formula, symmetry, case, theory, result, experiment
Ta3Al3Bi4, No. 123, -, r²SCAN+rVV10, net moment 0.00 μB per atom, -
Cr3Ru4Zn, No. 229, -, r²SCAN, net moment 0.15 μB per atom, -
BaYAgTe3, Cmcm, -, r²SCAN+rVV10, volume 32.0 Å³ per atom, volume 31.42 Å³/atom (diffraction)
Pt2ZrSe4, No. 11, -, r²SCAN+rVV10, density 8.60 g/cm³; energy above competing phases 50 meV/atom; cohesive energy 5.00 eV/atom; states at Fermi level 0.16 per eV per atom, -
ScTaON2, No. 12, -, r²SCAN, energy of formation -2.07 eV per atom, -
AlMo3N5, No. 26, -, r²SCAN, density 7.01 g/cm³; energy above competing phases 56 meV/atom; cohesive energy 5.68 eV/atom; states at Fermi level 0.12 per eV per atom, -
Cd3CoFeCr7S16, No. 186, -, HSE, calculated band gap 1.60 eV, -
Mn3BC, No. 63, "double counting: fixed, bands: r2scan, kelvin: 600", "r²SCAN+DMFT at 600 K with a fixed double counting, paramagnetic", paramagnet's gap by DMFT 0.0 eV; lasting local moment by DMFT 1.39 μB; instantaneous local moment by DMFT 2.36 μB, -